{"compound": "monoclinic Sr2CoO3", "space_group": "C2/m, #12", "method": "DFT-r2SCAN", "volume [Å³ per atom]": 14.4}
{"compound": "tetragonal LaMnCuGe2", "space_group": "P4/nmm, #129", "method": "DFT-r2SCAN", "volume [Å³ per atom]": 18.9}
{"compound": "rhombohedral NaScS2", "space_group": "R3m, #160", "method": "r2SCAN+rVV10", "volume [Å³ per atom]": 20.2}
{"compound": "tetragonal GeSiO4", "space_group": "I-4, #82", "method": "DFT-r2SCAN", "volume [Å³ per atom]": 15.3}
{"compound": "orthorhombic ThSeS", "space_group": "Pnma, #62", "method": "r2SCAN+rVV10", "volume [Å³ per atom]": 23.6}
{"compound": "KCaI3", "space_group": "R-3", "method": "r2SCAN+rVV10", "volume [Å³ per atom]": 43.8}
{"compound": "CaHCl", "space_group": "P-6m2", "method": "DFT-r2SCAN", "volume [Å³ per atom]": 17.1, "lab value": "CaHCl (P4/nmm): volume = 16.96 Å³/atom (diffraction)"}
{"compound": "orthorhombic RhBi", "space_group": "Pnma, #62", "method": "DFT-r2SCAN", "volume [Å³ per atom]": 21.0, "lab value": "RhBi (P63/mmc): volume = 20.55 Å³/atom (diffraction)"}
{"compound": "Cu6P2Se", "space_group": "I4/mmm", "method": "DFT-r2SCAN", "volume [Å³ per atom]": 14.4}
{"compound": "triclinic ZnCo(PO4)(OH)", "space_group": "P-1, #2", "method": "r2SCAN+U", "volume [Å³ per atom]": 11.8}
{"compound": "Pb2(SO4)F2", "space_group": "C2/c", "method": "DFT-r2SCAN", "volume [Å³ per atom]": 14.5, "lab value": "volume = 14.53 Å³/atom (diffraction)"}
{"compound": "orthorhombic ZrNiGe", "space_group": "Pnma, #62", "method": "DFT-HSE06", "volume [Å³ per atom]": 15.5}
{"compound": "cubic K3Al2V3O12", "space_group": "Ia-3d, #230", "method": "DFT-r2SCAN", "volume [Å³ per atom]": 12.3}
{"compound": "orthorhombic Cd4AsSe2Cl", "space_group": "Pmn21, #31", "method": "DFT-r2SCAN", "volume [Å³ per atom]": 29.1}
{"compound": "perovskite SrPdH3", "method": "DFT-r2SCAN", "volume [Å³ per atom]": 11.2}
{"compound": "trigonal Ca(OH)I", "space_group": "P3m1, #156", "method": "r2SCAN+rVV10", "volume [Å³ per atom]": 19.1}